trigonal Fe2Ga2Se5 (P-3m1, trigonal) was studied in rVV10 (remark: not the ground state), where its net magnetization equals 0.71 μB per atom.
Within r²SCAN+D3(BJ), rhombohedral P (R-3m, rhombohedral) (started as C2/m) is found to have an atomic volume of 17.8 Å³/atom. As measured, P (Cmce) has a volume of 19.03 Å³/atom (293 K, diffraction).
Within r²SCAN+D3(BJ), rhombohedral SbGaF6 (R-3, rhombohedral) (remark: doubtful) is found to have an orientationally averaged effective hole mass (harmonic average) of 2.659 m_e.
Within DFT (PBEsol), YInPb2O7 (Imma) is found to have a calculated energy gap of 0.26 eV.
MoNbGe2 (P-6m2) (at 5 GPa) was studied in DFT (r2SCAN), where its density of states within about 0.2 eV of the Fermi energy equals 1.275 states/eV per atom and its avg. Fermi velocity vF equals 2.721 10⁵ m/s.
chalcopyrite CuAlTe2 (+3% biaxial strain in the (001) plane) was studied in DFT (PBEsol), where its me* equals 0.10 m_e.
triclinic AgCuZnSnSe4 (P1, triclinic) was studied in DFT (LDA) (remark: doubtful: it includes the strain energy of another functional's geometry), where its total-energy difference E − E(ordered I-4) equals -4.175 meV/atom.
tetragonal ordered Sn0.625Ge0.375O (P4mm, tetragonal) (+0.75% biaxial strain in the (001) plane) was studied in DFT (r2SCAN), where its orientationally averaged effective hole mass (harmonic average) equals 3.359 m_e.
Within TASK, tetragonal Ba2BiNbO6 (I4/m, tetragonal) (on the lattice of Ba2TlNbO6) is found to have a calculated energy gap of 2.80 eV. Experiment gives Ba2BiNbO6 (double perovskite, R-3) a band gap of 2.8 eV (film, 300 K, UV-vis-NIR absorption).
cubic TmCd3 (Pm-3m, cubic) was studied in DFT (LDA), where its density of states within about 0.2 eV of the Fermi energy equals 4.621 states/eV per atom, its avg. Fermi velocity vF equals 0.945 10⁵ m/s, its spin polarization around the Fermi energy equals -87.59 % and its highest spin magnetic moment among all atomic sites equals 1.251 Bohr magnetons.
Within DFT (PBEsol), Cs2FeBrF6 (I4/mmm) (+2.4% uniaxial strain along [110]) is found to have an atomic volume of 20.2 Å³/atom.
1T-PtS2 was studied in QSGW, where its calculated energy gap equals 1.21 eV. As measured, it has a band gap of 0.95 eV.
orthorhombic Nb2WIrO8 (Imm2, orthorhombic) was studied in DFT (PBEsol), where its calculated energy gap equals 0.00 eV.
orthorhombic Cs6O2ClBr (Cmmm, orthorhombic) was studied in CAM-B3LYP, where its calculated Eg^dir equals 4.667 eV.
monoclinic VBr3 (C2/m, monoclinic) (spins ferromagnetic) was studied in DFT (LDA), where its density of states within about 0.4 eV of the Fermi energy equals 0.812 states/eV per atom, its spin polarization around the Fermi energy equals 99.90 % and its highest spin magnetic moment among all atomic sites equals 1.864 Bohr magnetons.
trigonal W3S2Se2Te2 (P3m1, trigonal) (at 1.5 GPa) was studied in r²SCAN+D3(BJ), where its atomic volume equals 21.0 Å³/atom.
Within DFT (r2SCAN), a nanosheet of ordered Sn0.5Ge0.5S2 (on the lattice of SnGeSe4) is found to have an electron affinity (EA) of 5.82 eV.
monoclinic RbLiH2Br2Cl2 (C2, monoclinic) (-1.2% uniaxial strain along [010]) was studied in hybrid DFT (HSE06), where its calculated energy gap equals 5.62 eV.
Within hybrid DFT (HSE06), hexagonal Nb2RuCu3 (P63/mmc, hexagonal) is found to have a lowest ω_opt(Γ) (< 0 if imaginary) of 73.23 1/cm.
Within TM, w-AlN (+3% shear strain between [1-100] and [11-20]) (remark: doubtful: the result may have an error that comes from the set-up or the analysis) is found to have an orientationally averaged effective hole mass (harmonic average) of 0.703 m_e.
Within DFT (r2SCAN), tetragonal Fe4IrGa5 (P4/mmm, tetragonal) is found to have a net magnetization of 0.77 μB per atom.
Sc3CoPt2 (P4/mmm) was studied in MACE-MPA-0 (machine-learned potential) (remark: without LO-TO splitting), where its highest optical phonon frequency at Γ equals 266 1/cm.
Within mBEEF, trigonal HfMoSi2C4 (P3m1, trigonal) is found to have a formation enthalpy of 0.12 eV per atom.
Within DFT (LDA), MnFe2PtNi2 (C2/m) is found to have a net magnetization of 1.50 μB per atom.